Computed values

crystal & symmetry & case & experimental value & functional & remark & result \\
\hline
Bi2 Hf1 Sb4 Sr1 & P4/mmm, tetragonal & - & - & revPBE & doubtful: the k-mesh, or the interpolation on it, may be too coarse & density of states at the Fermi level 0.723 states/eV per atom \\
niobium mononitride (NbN) & Fm-3m, cubic & at 9 GPa & NbN (Fm-3m) at ambient pressure: shear modulus 165 GPa (Voigt average of elastic constants measured by neutron scattering), Young's modulus 400 GPa (sound velocity), C11 608 GPa (295 K, neutron scattering), C12 134 GPa (295 K, neutron scattering) & MS2 & - & density of states at the Fermi level 0.463 states/eV per atom; mean magnitude of the group velocity on the Fermi surface 8.469 10⁵ m/s; VRH shear modulus G 140.0 GPa; Hill-averaged Young's modulus 372.5 GPa; elastic tensor component C11 778.2 GPa; elastic tensor component C12 158.6 GPa \\
manganese metal (Mn) & Im-3m, cubic & - & - & DFT-PBEsol & - & density of states at the Fermi level 2.137 states/eV per atom; mean magnitude of the group velocity on the Fermi surface 3.255 10⁵ m/s \\
SnPbGe2 & P-4m2 & -1% uniaxial strain along [001] & - & DFT-PBEsol & doubtful: the k-mesh, or the interpolation on it, may be too coarse & density of states at the Fermi level 0.106 states/eV per atom \\
Ni1 Si4 Ti3 & Pm, monoclinic & - & - & DFT-PBEsol & - & density of states at the Fermi level 0.484 states/eV per atom \\
vanadium mononitride (VN) & P63/mmc, hexagonal & at 9 GPa & - & BLYP & - & density of states at the Fermi level 0.617 states/eV per atom; relative enthalpy (rocksalt structure taken as zero) -70.32 meV/atom \\
Al5 Rh2 Ru3 & P4/mmm, tetragonal & +2% biaxial strain in the (100) plane & - & DFT (r2SCAN) & doubtful: the k-mesh, or the interpolation on it, may be too coarse & density of states at the Fermi level 0.504 states/eV per atom \\
Ag4 Sc1 & I4/m, tetragonal & at 8 GPa & - & DFT-PBEsol & - & density of states at the Fermi level 0.327 states/eV per atom \\